Calculated properties

| Compound | Space group | Case | Functional | Result | experiment |
|---|---|---|---|---|---|
| lanthanum(III) iodide (LaI$_3$) | #63 | 2D slab, 2-layer | HISS | calculated VBM–CBM gap 3.16 eV | bulk LaI3 (Cmcm): band gap 3.3 eV |
| Ir3CuAl4 | P4/mmm | (110) surface, 8.4 Å film | r2SCAN | E$_{surf}$ 1.90 J/m^2 | - |